Calculated properties

Calculations on the (021) surface of Cu2ZnGeTeS3 (Cm) with DFT (r2SCAN) (remark: may be polar) yield a surface energy of 0.5 J/m2.
With AFQMC on cohesion (with the RPA's size correction), we obtain for NaInSe$_2$ (R-3m) a cohesive energy by AFQMC of 3.23 eV per atom and a share of the cohesive energy that comes from correlation of 42.1 %.
Calculations on Ho$_4$BS$_3$ (010) (Cmmm) with DFT (r2SCAN) yield a surface energy of 0.9 J/m2.
With G0W0 with spin-orbit coupling, we obtain for CdAs$_2$ (I4$_1$22) a computed band gap of 0.9 eV. Experimentally, CdAs2 (I4122) has a band gap of 1.0 eV (tetragonal).
With DFT (r2SCAN), we obtain for Zr3Te2 (I4/mmm) a shear modulus of 29 GPa and a Young's modulus of 70 GPa.
With r²SCAN+rVV10, we obtain for AgHg$_2$AlTe$_4$ (I-42m) a volume of 32 Å³/atom.
With PBEsol+DMFT at 600 K with a fixed double counting, we obtain for Ca2FeRhO6 (P21/c) (double counting: fixed, bands: pbesol, kelvin: 600) a magnetic ions' share of the states at the poorer edge of the gap by DMFT, taken as 0 if there is no gap or a wide band sets it of 0.00 %.
With DFT (r2SCAN), we obtain for Sc$_2$V$_2$C$_3$ (P4/mmm) a shear modulus of 126 GPa and a Young's modulus of 305 GPa.
With PBEsol+DMFT at 600 K with a fixed double counting, we obtain for Fe3Al3Si2 (P-1) a magnetic ions' share of the states at the poorer edge of the gap by DMFT, taken as 0 if there is no gap or a wide band sets it of 0.00 % and a mean lasting moment of the Fe atoms by DMFT of 0.36 μB.
Calculations on LiTiVO$_4$ (Imma) with r²SCAN+U yield a volume of 10 Å³/atom.
Calculations on Y$_2$O$_2$Se (P-3m1) with hybrid DFT (HSE06) yield a computed least direct gap of 3.40 eV.
With DFT (r2SCAN), we obtain for Fe$_3$Pd$_8$ (C2/m) a volume of 14 Å³/atom.
With DFT (r2SCAN), we obtain for HfWO$_4$ (C2/m) a shear modulus of 94 GPa and a Young's modulus of 238 GPa.
Calculations on Fe6Ga2B (P-62m) with DFT (r2SCAN) yield a net moment of 1.7 μB/atom.
With DFT (r2SCAN), we obtain for ScMgNb (P4/nmm) a volume of 22 Å³/atom.
Calculations on GdV2O4 (I41/amd) with DFT (r2SCAN) yield an energy of formation of -2.9 eV/atom.
With hybrid DFT (HSE06), we obtain for K$_4$BaSb$_2$ (R-3m) a computed band gap of 1.4 eV.
With r²SCAN+rVV10, we obtain for β-BaZn$_2$As$_2$ an energy of formation of -0.8 eV/atom.
With DFT (r2SCAN), we obtain for Cu$_6$MgO$_8$ (Fm-3m) a volume of 12 Å³/atom.
With DFT (r2SCAN), we obtain for Ti$_2$TaSi$_2$ (221) (P4/mbm) a work function of 4.2 eV.
Calculations on Ti3AlC (Pm-3m) with DFT (r2SCAN) yield a bulk modulus of 162 GPa. Experiment gives Ti3AlC (Pm-3m) a bulk modulus of 140.4 GPa (powder).
Calculations on wurtzite CuI (P63mc) with the RPA on a second structure type (on r²SCAN's orbitals) yield a relative energy of the rock-salt form by the RPA of 222 meV per atom.
Calculations on Fe$_2$AlGe (Fm-3m) with DFT (r2SCAN) yield an energy of formation of 0.0 eV/atom.
Calculations on HfMn$_4$Ni$_{15}$ (P4/mmm) with DFT (r2SCAN) yield a bulk modulus of 191 GPa.
With DFT (r2SCAN), we obtain for Ti$_2$V$_2$Co (I4/mmm) (remark: the magnetic order is undecided) a largest atomic moment of 1.20 μB, a magnetisation of 0.00 T, a size of the spin polarisation at Fermi level of 0.00 % and a lead of parallel spins over the best other order of -4 meV per magnetic atom.
With hybrid DFT (HSE06), we obtain for Mg2NbN3 (C2/c) a computed least direct gap of 3.02 eV.
Calculations on Mg4TeSe3 (I-42m) with r²SCAN+rVV10 yield a net moment of 0.0 μB/atom.
With r²SCAN+U+rVV10, we obtain for FeTe3O7Cl (P21/c) a largest atomic moment of 3.84 μB, a magnetisation of 0.00 T and a lead of parallel spins over the best other order of -22 meV per magnetic atom.
Calculations on Na4LiF5 (Immm) with hybrid DFT (HSE06) yield a computed least direct gap of 8.87 eV.
Calculations on B20 MnGe with DFT (r2SCAN) yield a density of 7.38 g/cm³, an energy above competing phases of 88 meV/atom, a cohesive energy of 3.62 eV/atom and a states at Fermi level of 0.42 per eV per atom.
With r²SCAN+rVV10, we obtain for InGeAs (Imm2) a density of 5.52 g/cm³, an energy above competing phases of 71 meV/atom and a cohesive energy of 3.43 eV/atom.
Calculations on TiPtSi (Pnma) with the RPA on the bulk modulus (on r²SCAN's orbitals) yield a bulk modulus by the RPA of 200 GPa.